Simulation summary

La2W3O12 [P-421m], gap: HSE06, wavelength: 589, thickness: 500 by r2SCAN with independent particles and HSE06's gap, where absorption reaches 1 per μm → threshold energy hν for an absorption coefficient of 1 per micron 6.22 eV
TiW2O8 [Cm] by r2SCAN+U → total magnetic moment per atom 0.00 μ_B/atom
Li2MgHgP2 [I-42d] by r2SCAN meta-GGA → heat of formation -0.62 eV atom⁻¹
Pb4Zr3GeO12 [R3m], (10-14) surface by r2SCAN meta-GGA → E_surf 0.99 J m⁻²
WB₂S₄ [P6₃/mmc] by r2SCAN+rVV10 → D_calc 5.01 g/cm3, formation energy with respect to competing phases 17 meV per atom, cohesion energy 5.41 eV atom⁻¹
Ga₂In₂ZnAs₄Te [Cm] by r2SCAN+rVV10 → calculated Eg 0.56 eV
cubic tantalum carbide by r2SCAN+rVV10 → shear modulus 236 GPa, tensile modulus 576 GPa [observed: shear modulus = 221 GPa, Young's modulus = 560 GPa]
RhMg₅Y [Cmcm] by GGA-PBEsol → bulk modulus 53 GPa
PaLuRa₂O₆ [Fm3̄m] by PBE0 → calculated Eg 6.23 eV
HfCeSbO₆ [P312], temperature: 300 by HSE06 hybrid DFT (remark: without scattering by spins) → maximum directional lattice thermal conductivity κ_lat at T = 300 K (BTE with HSE06 force constants) 7.74 W m⁻¹ K⁻¹, mean phonon thermal conductivity κph at 300 K for isotopically pure material (Boltzmann transport, HSE06) 7.01 W m⁻¹ K⁻¹, lattice thermal conductivity along the a axis at 300 K from the Boltzmann transport equation with HSE06 7.74 W m⁻¹ K⁻¹, κL along b at 300 K (BTE, HSE06) 7.74 W m⁻¹ K⁻¹, c-axis lattice thermal conductivity at 300 K from the Boltzmann transport equation with HSE06 5.49 W m⁻¹ K⁻¹
Sr18NiTi6Ge2O36 [Fmmm] by HSE06 hybrid DFT → calculated Eg 2.81 eV
Ru₂B [P4₂/mnm] by HSE06 hybrid DFT → cell volume per atom 12.4 Å³/atom
GeSiB38As38 [P3], (01-11) surface by r2SCAN meta-GGA (remark: may be polar) → E_surf 1.73 J m⁻²
Rb4Ge2Sb2OS7I2 [P1] by r2SCAN+rVV10 with the gap of HSE06, with independent particles → k_film(193 nm) 1.26, n_film(193 nm) 2.23
LaSr₂O₃ [I4/mmm], wavelength: 633, thickness: 10 by GGA-PBEsol → a* 22, CIE 1976 colour parameter b* -4, CIELAB chroma 22, flat-surface solar absorptance 53 %, T_vis (daylight, 10 nm thick film) 90 %, width of the photon-energy range with indefinite permittivity 0.00 eV
ordered CaSn₀.₅Ge₀.₅O₃ [R3] by HSE06 hybrid DFT → calculated Eg 5.11 eV
FeMn₄S₅ [P4/nmm], double counting: fixed, bands: r2scan, kelvin: 600 by r2SCAN+DMFT at 600 K with a fixed double counting, paramagnetic, with an assumed rate for phonons → ρ(T = 600 K) calculated within DMFT 798 uOhm cm, paramagnetic DMFT Seebeck coefficient at 600 K 57 μV/K
calcium polonide [Fm3̄m], carriers: holes by a thermal average over PBEsol's bands (fitted to HSE06's, with spin-orbit coupling) → hole conductivity effective mass (HSE06 bands) 0.361 m₀
La₂Si₂ON₄ [P2₁], (1 0 1) slab by GGA-PBEsol → E_surf 1.20 J m⁻²
AcVO4 [Pnma] by r2SCAN meta-GGA → calculated Eg 4.17 eV
SnRhTh [P6̄2m] by r2SCAN+rVV10, from the Fermi surface → mean free-carrier plasma frequency ωpl 2.16 eV
Be₂B₂O₅ [Cm] by r2SCAN meta-GGA → electronic dielectric permittivity εel (r2SCAN meta-GGA) 2.88
Be4TeS3 [I-42m] by G₀W₀@r2SCAN (with r2SCAN's spin-orbit coupling added) → calculated G0W0+SOC direct band gap 3.78 eV, calculated offset of the smallest direct gap above the band gap in G0W0 with SOC 0.06 eV
chalcopyrite BeCN2 [I-42d] by r2SCAN with the gap of HSE06, with independent particles → largest principal static electronic refractive index n(0) 2.11, Wemple–DiDomenico oscillator energy 12.6 eV
CaB₆O₄N₄ [C2/c], temperature: 300 by Boltzmann equation in r2SCAN → orientation-averaged phonon thermal conductivity at 300 K from r²SCAN Boltzmann transport calculations 9.98 W m⁻¹ K⁻¹, lowest directional κL at 300 K (r2SCAN) 3.24 W m⁻¹ K⁻¹, lattice thermal conductivity anisotropy κ_max/κ_min at 300 K (r2SCAN) 6, r2SCAN average phonon linewidth-to-frequency ratio at 300 K 1.4 %, proportion of κL due to wave-like phonon tunnelling at 300 K (Boltzmann equation, r2SCAN) 5.19 %
Hg₅MgS₆ [C2] by HSE06 hybrid DFT → heat of formation -0.44 eV atom⁻¹
ordered In₀.₅Ga₀.₅P [P3m1] by an optimally tuned hybrid (PBE-based) → tuned amount of Fock exchange in the short range 21.1 %, second central moment of the Wannier function used in the tuning procedure 3.90 Å²
InGe₃SbTe₅ [R3m] by r2SCAN+rVV10 → D_calc 6.34 g/cm3, formation energy with respect to competing phases 80 meV per atom, cohesion energy 3.11 eV atom⁻¹
BiSnHg₂Ra₄ [P4/mmm] by GGA-PBEsol → heat of formation -0.61 eV atom⁻¹
Mn₂Li₂GeAs [P4mm] by r2SCAN meta-GGA → shear modulus 26 GPa, tensile modulus 64 GPa
ScYSe₂ [R3m] by linear response in r2SCAN → electron-phonon coupling constant λ 0.17
antifluorite Li2Te [Fm-3m] by r2SCAN meta-GGA → cell volume per atom 23.0 Å³/atom [observed: volume = 22.93 Å³/atom (diffraction)]